Experimentally, Ni0.5Pt0.5 (alloy, Fm-3m) has an ordered moment of 0.28 μB (for Ni, magnetic diffuse neutron scattering). NiPt (space group R-3m) was studied in DFT (PBE), where its average DOS within approximately ±0.2 eV of the Fermi level equals 1.463 states/eV per atom, its mean Fermi velocity ⟨vF⟩ equals 3.276 10⁵ m/s, its electron spin polarization in an energy window around EF equals -66.65 % and its highest spin magnetic moment among all atomic sites equals 0.822 μB.
Within revTPSS, BaAu4Sb2 (space group R-3m) is found to have an average DOS within approximately ±0.2 eV of the Fermi level of 0.253 states/eV per atom.
WRe (space group Pm-3m) (at 16 GPa) was studied in DFT (r2SCAN), where its average DOS within approximately ±0.2 eV of the Fermi level equals 0.733 states/eV per atom and its mean Fermi velocity ⟨vF⟩ equals 7.037 10⁵ m/s.
Within WC, PtGe (space group P63/mmc) is found to have an average DOS within approximately ±0.2 eV of the Fermi level of 0.439 states/eV per atom and a mean Fermi velocity ⟨vF⟩ of 7.817 10⁵ m/s.
Ge₂Si₂Ti₃V (space group Pm) (+2.4% biaxial strain in the (010) plane) was studied in LAK, where its average DOS within approximately ±0.2 eV of the Fermi level equals 0.494 states/eV per atom.
CsCl-type LaHg (space group Pm-3m) was studied in DFT (PBE), where its average DOS within approximately ±0.2 eV of the Fermi level equals 1.456 states/eV per atom, its mean Fermi velocity ⟨vF⟩ equals 3.078 10⁵ m/s, its G_VRH equals 16.19 GPa, its E_Hill equals 43.80 GPa, its single-crystal elastic constant C11 equals 61.37 GPa and its single-crystal elastic constant C12 equals 43.76 GPa.
Ni4GeSi3 (space group R3) was studied in DFT (PBEsol), where its average DOS within approximately ±0.2 eV of the Fermi level equals 0.345 states/eV per atom.
MoReTe₄ (space group P-6m2) was studied in DFT (r2SCAN), where its average DOS within approximately ±0.2 eV of the Fermi level equals 0.571 states/eV per atom.